{"compound": "face-centered cubic Al", "system": "(111)-plane biaxial strain: +1.6%", "measured": "unstrained Al (Fm-3m): resistivity 2.8 μΩ cm (bulk), resistivity 2.655 μΩ cm (293 K, 99.996% purity), electron–phonon coupling constant 0.42 (inversion of superconducting tunnelling spectra)", "method": "DFT (PBEsol)", "ρph(300 K) in the ab plane [μΩ-cm]": 2.473, "c-axis electron-phonon resistivity at room temperature [μΩ-cm]": 2.648, "electron-phonon interaction constant lambda": 0.440, "electronic mean free path ℓ at room temperature [nm]": 21.20}
{"compound": "CaRu₂P₂", "space_group": "#139", "method": "DFT (PBEsol)", "ρph(300 K) in the ab plane [μΩ-cm]": 17.65, "c-axis electron-phonon resistivity at room temperature [μΩ-cm]": 12.30, "electron-phonon interaction constant lambda": 0.247, "electronic mean free path ℓ at room temperature [nm]": 11.76}
{"compound": "1T-LiTiS₂", "space_group": "#164", "method": "DFT (r2SCAN)", "remark": "doubtful", "ρph(300 K) in the ab plane [μΩ-cm]": 95.87, "c-axis electron-phonon resistivity at room temperature [μΩ-cm]": 527.7, "electron-phonon interaction constant lambda": 1.018, "electronic mean free path ℓ at room temperature [nm]": 1.227}
{"compound": "β-MoB₂", "system": "(0001)-plane biaxial strain: +1.5%, cell clamped out of plane", "measured": "unstrained MoB2 (hexagonal, P6/mmm): resistivity 45 μΩ cm; unstrained MoB2 (phase not stated): resistivity 45 μΩ cm (293 K)", "method": "DFT (PBEsol)", "ρph(300 K) in the ab plane [μΩ-cm]": 13.96, "c-axis electron-phonon resistivity at room temperature [μΩ-cm]": 6.849, "electron-phonon interaction constant lambda": 0.386, "electronic mean free path ℓ at room temperature [nm]": 9.294}
{"compound": "VMoN2", "space_group": "P-6m2", "method": "DFT (PBEsol)", "ρph(300 K) in the ab plane [μΩ-cm]": 29.31, "c-axis electron-phonon resistivity at room temperature [μΩ-cm]": 57.16, "electron-phonon interaction constant lambda": 0.861, "electronic mean free path ℓ at room temperature [nm]": 2.550}
{"compound": "TiSb₂", "space_group": "#140", "system": "(001)-plane biaxial strain: +0.5%", "method": "DFT (PBEsol)", "remark": "doubtful", "ρph(300 K) in the ab plane [μΩ-cm]": 54.78, "c-axis electron-phonon resistivity at room temperature [μΩ-cm]": 35.20, "electron-phonon interaction constant lambda": 0.098, "electronic mean free path ℓ at room temperature [nm]": 17.20}
{"compound": "rock-salt TiC", "system": "(001)-plane biaxial strain: +1.2%", "measured": "unstrained TiC (Fm-3m): resistivity 68.2 μΩ cm (298 K, 100% dense), resistivity 70 μΩ cm (ceramic, 293 K)", "method": "DFT (PBEsol)", "ρph(300 K) in the ab plane [μΩ-cm]": 13.76, "c-axis electron-phonon resistivity at room temperature [μΩ-cm]": 13.08, "electron-phonon interaction constant lambda": 0.207, "electronic mean free path ℓ at room temperature [nm]": 20.36}
{"compound": "TiNb2", "space_group": "P-3m1", "system": "on the lattice of TiW2", "method": "DFT (PBEsol)", "ρph(300 K) in the ab plane [μΩ-cm]": 49.34, "c-axis electron-phonon resistivity at room temperature [μΩ-cm]": 29.42, "electron-phonon interaction constant lambda": 1.130, "electronic mean free path ℓ at room temperature [nm]": 2.008}